First-principles data

Calculations on SiSn (I-4) with HSE12 yield a computed maximum gap around the Fermi energy of 1.174 eV and a computed HOMO-LUMO energy gap ΔEHL of 1.174 eV. Calculations on Mg₂CdZnTe₄ (Cm) with DD-RSH-CAM yield a computed maximum gap around the Fermi energy of 2.660 eV and a computed HOMO-LUMO energy gap ΔEHL of 2.660 eV. With SCAN+rVV10, we obtain for a Mn_Ge center in zirconium germanate (I4₁/a) (25% Mn) a computed maximum gap around the Fermi energy of 2.109 eV and a computed HOMO-LUMO energy gap ΔEHL of 2.109 eV. Calculations on a Va_As⁰ center in InAl₃P₃As (Cm) (48-atom cell) with r2SCAN meta-GGA yield a computed maximum gap around the Fermi energy of 0.754 eV and a computed HOMO-LUMO energy gap ΔEHL of 0.580 eV. Calculations on Hf₂SSe₃ (P2/m) with HSE06+D3(BJ) yield a computed maximum gap around the Fermi energy of 0.904 eV and a computed HOMO-LUMO energy gap ΔEHL of 0.904 eV. Experiment gives Hf2SSe3 (alloy, P-3m1) a band gap of 1.35 eV (300 K, optical absorption edge). Calculations on MgCrP₂O₇ (C2) with HSE06 hybrid DFT yield a computed maximum gap around the Fermi energy of 4.141 eV, a computed HOMO-LUMO energy gap ΔEHL of 4.141 eV and a largest atomic spin magnetic moment of 3.406 μ_B. With HLE16, we obtain for P substituting for Zn in wurtzite ZnO (P63mc) (1 in 24) a computed maximum gap around the Fermi energy of 2.024 eV and a computed HOMO-LUMO energy gap ΔEHL of 0.000 eV. In experiments on undoped ZnO (P63mc), the band gap is 3.3 eV (298 K). Calculations on Hf substituting for Ti (site 1 of 2) in hexagonal BaTiO3 (P63/mmc) (1 in 6) with HSE06 hybrid DFT yield a computed maximum gap around the Fermi energy of 3.456 eV and a computed HOMO-LUMO energy gap ΔEHL of 3.456 eV. In experiments on undoped BaTiO3 (perovskite, P4mm), the band gap is 3.3 eV (approximate). Calculations on a Te_Se center (site 4 of 4) in Mo₂RuSe₄ (P-1) (1 in 16) with HSE06 hybrid DFT yield a computed maximum gap around the Fermi energy of 0.925 eV and a computed HOMO-LUMO energy gap ΔEHL of 0.925 eV. In the lab, undoped Mo2RuSe4 (Chevrel phase, R-3) shows a band gap of 1.3 eV. Calculations on Ba₂Mg₂Sb₃ (P-1) with HSE06 hybrid DFT yield a computed maximum gap around the Fermi energy of 0.734 eV and a computed HOMO-LUMO energy gap ΔEHL of 0.734 eV. Calculations on a Zr_Sr center in SrCu₂O₂ (I4₁/amd) (1 in 6) with r2SCAN meta-GGA yield a computed maximum gap around the Fermi energy of 0.433 eV and a computed HOMO-LUMO energy gap ΔEHL of 0.433 eV. Measurements on undoped SrCu2O2 (I41/amd) find a band gap of 3.3 eV (298 K). Calculations on Cs₂MnZnF₆ (Fm-3m) with HSE06 hybrid DFT yield a computed maximum gap around the Fermi energy of 4.998 eV, a computed HOMO-LUMO energy gap ΔEHL of 4.998 eV and a largest atomic spin magnetic moment of 4.510 μ_B. With RS-DDH, we obtain for a Va_O⁰ center (next to 1 Mn and 2 Pd) in MnPdO₄ (C2/m) (36-atom cell) (remark: not the ground state) a computed maximum gap around the Fermi energy of 1.333 eV, a computed HOMO-LUMO energy gap ΔEHL of 1.333 eV, a net spin magnetic moment per cell of 18 μ_B and a largest atomic spin magnetic moment of 2.817 μ_B. With DD-r2SCANH, we obtain for a N_O center (3-fold site) in LaAlGeO₅ (C2/c) (1 in 20) a computed maximum gap around the Fermi energy of 4.385 eV, a computed HOMO-LUMO energy gap ΔEHL of 4.385 eV, a net spin magnetic moment per cell of 1 μ_B and a largest atomic spin magnetic moment of 0.681 μ_B. Calculations on Mn substituting for Sc (site 1 of 2) in Sc2TiO5 (Cmc21) (1 in 12) with DD-RSH-CAM yield a computed maximum gap around the Fermi energy of 5.658 eV, a computed HOMO-LUMO energy gap ΔEHL of 5.658 eV, a net spin magnetic moment per cell of 4 μ_B and a largest atomic spin magnetic moment of 3.606 μ_B. With LAK, we obtain for a Va_Ba⁰ center in barium pentatitanate (P2₁/c) (68-atom cell) a computed maximum gap around the Fermi energy of 2.060 eV and a computed HOMO-LUMO energy gap ΔEHL of 0.768 eV. With GW (G0W0@r2SCAN), we obtain for Sn substituting for Bi (site 2 of 4) in alpha-BiI (C2/m) (6.25% Sn) a computed maximum gap around the Fermi energy of 0.518 eV and a computed HOMO-LUMO energy gap ΔEHL of 0.518 eV. Experimentally, BiI (C2/m) has a band gap of 0.17 eV (roughly, a direct gap, at 80 K, by angle-resolved photoemission, on a single crystal). With PBE0, we obtain for a Va_Al⁰ center in AuAlS₂ (P4₂/m) (32-atom cell) a computed maximum gap around the Fermi energy of 2.656 eV, a computed HOMO-LUMO energy gap ΔEHL of 1.389 eV, a net spin magnetic moment per cell of 3 μ_B and a largest atomic spin magnetic moment of 0.433 μ_B. With r2SCANh, we obtain for a Va_Se⁰ center (site 1 of 2) in Pb₇SSe₄Te₂ (C2/m) (42-atom cell) a computed maximum gap around the Fermi energy of 1.063 eV and a computed HOMO-LUMO energy gap ΔEHL of 1.063 eV. Calculations on a Ce_Ca center in calcium fluoride (Pnma) (1 in 8) with HSE06 hybrid DFT yield a computed maximum gap around the Fermi energy of 8.075 eV, a computed HOMO-LUMO energy gap ΔEHL of 0.888 eV, a net spin magnetic moment per cell of 2 μ_B and a largest atomic spin magnetic moment of 1.452 μ_B. Measurements on undoped CaF2 (Fm-3m) find a band gap of 12.0 eV. With HISS, we obtain for a neutral Be vacancy in CsBeBr3 (C2/m) (40-atom cell) a computed maximum gap around the Fermi energy of 3.398 eV and a computed HOMO-LUMO energy gap ΔEHL of 2.546 eV. Calculations on Br substituting for Cl in Na3CrCl6 (P-31c) (1 in 24) with HISS yield a computed maximum gap around the Fermi energy of 4.621 eV, a computed HOMO-LUMO energy gap ΔEHL of 4.621 eV, a net spin magnetic moment per cell of 12 μ_B and a largest atomic spin magnetic moment of 2.919 μ_B. Calculations on a S_O center (next to 1 Mo) in La₆MoO₁₂ (R-3) (8.33% S) with HSE06 hybrid DFT yield a computed maximum gap around the Fermi energy of 3.133 eV and a computed HOMO-LUMO energy gap ΔEHL of 3.133 eV. Calculations on Mg substituting for In (site 3 of 4) in In4Sn3O12 (P1) (1 in 8) with HISS yield a computed maximum gap around the Fermi energy of 2.917 eV, a computed HOMO-LUMO energy gap ΔEHL of 2.917 eV, a net spin magnetic moment per cell of 1 μ_B and a largest atomic spin magnetic moment of 0.816 μ_B. When In4Sn3O12 (phase not stated) is measured, the optical gap is 3.5 eV (film, 1e+21 carriers per cm³, 298 K, rough value, sputtered at room temperature, degenerate n-type, optical transmission).